Simulation summary

With GGA-PBEsol, we obtain for Ba₂MgAu (P3m1) an average volume per atom of 41.3 Å3/atom.
With HSE06+D3(BJ), we obtain for InS (C2/m) (remark: without LO-TO splitting) a maximum zone-center phonon frequency (no LO-TO splitting) of 323 1/cm. As measured, InS (Pnnm) has a highest zone-centre phonon of 317.6 cm⁻¹ (single crystal, 300 K, Raman scattering).
Calculations on Rb2MnCl4 (I4/mmm) with LMBJ yield a maximum spin magnetic moment on a single atom of 4.459 μ_B. Measurements on it find an ordered moment of 4.4 μB (tetragonal, for Mn, 4.2 K).
With HSE06+D3, we obtain for ScInS₃ (P2₁/m) (uniaxial ε_[010] = +1.5%, ε_⊥ = 0) (remark: without LO-TO splitting) a maximum zone-center phonon frequency (no LO-TO splitting) of 382 1/cm.
With GW (G₀W₀@HSE06), we obtain for LiAgZnSiSe3Te (P1) a theoretical band gap of 2.23 eV.
Calculations on BaSr₂SnN (P4/mmm) with r²SCAN yield a ρ_0 × λ (∥ c) of 14.52 10⁻¹⁶ Ω m².
With PET-OMat-S (machine-learned potential), we obtain for MgHg₂ZnS₄ (I4̄2m) a ΔE_f of -0.61 eV per atom.
Calculations on Mg₂PN₃ (Cmc2₁) (-1% equibiaxial strain in (100)) with PET-MAD-S 1.6 (machine-learned potential) yield a total energy per atom referenced to zero strain of 1.986 meV/atom and a mean in-plane normal stress in the tension-positive convention of -2.914 GPa.
With optB86b-vdW, we obtain for lead tetrafluoride (PbF₄) (I4/mmm) a theoretical E_g (direct) of 2.104 eV.
Calculations on ZnScGaSe₃Te (P1) with GGA-PBEsol yield a bulk elastic modulus of 29 GPa.
With PET-MAD-S 1.6 (machine-learned potential), we obtain for cubic perovskite CsMgCl3 (Pm-3m) (remark: without LO-TO splitting) a maximum zone-center phonon frequency (no LO-TO splitting) of 234 1/cm.
With GGA-PBEsol, we obtain for KVCl6 (F-43m) (remark: doubtful) a static k value of 10.1.
Calculations on BaSrAu₂Ga₂Sn₄ (Amm2) with r²SCAN yield an average volume per atom of 25.8 Å3/atom.
With GFN1-xTB (tight binding), we obtain for Ag2TeI4 (I4/m) a lowest optical-branch frequency at the BZ center (negative for an imaginary mode) of 37.56 1/cm.
Calculations on PbCdSn₂Te₄ (C2/m) with PET-OMat-S (machine-learned potential) yield a ΔE_f of -0.32 eV per atom.
Calculations on wurtzite beryllium selenide (+1.5% equibiaxial strain in (112̄0)) with GGA-PBEsol yield an average volume per atom of 17.2 Å3/atom.
Calculations on BaSbO₃ (R3̄) (-2.25% equibiaxial strain in (112̄0)) with HISS+SOC yield a theoretical band gap of 2.24 eV. Experiment gives unstrained BaSbO3 (breathing-distorted cubic perovskite, Fm-3m) a smallest direct gap of 2.54 eV (powder, 300 K, diffuse reflectance spectroscopy).
With HSE, we obtain for Al₃AsSb₂ (P3m1) an average volume per atom of 27.1 Å3/atom.
With r²SCAN, we obtain for ordered Si₀.₂₅Ge₀.₇₅O₂ (P2/m) a lowest optical-branch frequency at the BZ center (negative for an imaginary mode) of 170.9 1/cm, a mean phonon thermal conductivity κ_ph at a temperature of 300 K of 38.51 W/m·K and an isotopically pure lattice thermal conductivity κ_pure at 300 K, averaged over x, y and z of 40.43 W/m·K.
Calculations on PtCd₂ (Cmcm) (with the lattice vectors of PtAg₂) with r²SCAN yield an electron-phonon coupling strength λ of 0.230 and an electron mean free path λ (300 K) of 21.16 nm.
With GGA-PBEsol, we obtain for Zn3SSeTe (Cm) (+3.38% shear strain between [001] and [010]) a theoretical E_g (direct) of 1.038 eV.
Calculations on ordered Sn₀.₅Ge₀.₂₅Si₀.₂₅ (R3m) (+1.5% equibiaxial strain in (0001)) with DFT-LDA yield a total energy per atom referenced to zero strain of 4.905 meV/atom and a mean in-plane normal stress in the tension-positive convention of 1.874 GPa.
With GGA-PBEsol, we obtain for dhcp Pd (P63/mmc) (-0.8% uniaxial strain along [11-20]) (remark: without LO-TO splitting) a maximum zone-center phonon frequency (no LO-TO splitting) of 230 1/cm.
With DFT-LDA, we obtain for β1-Cu3Al (Fm-3m) (+2% biaxial strain in the (111) plane, other dimensions held) a density of electronic states g(E) within roughly 0.2 eV on either side of the Fermi level of 0.259 states/eV per atom, an average Fermi velocity of 12.01 10⁵ m/s, a total energy per atom referenced to zero strain of 11.76 meV/atom and a mean in-plane normal stress in the tension-positive convention of 7.790 GPa.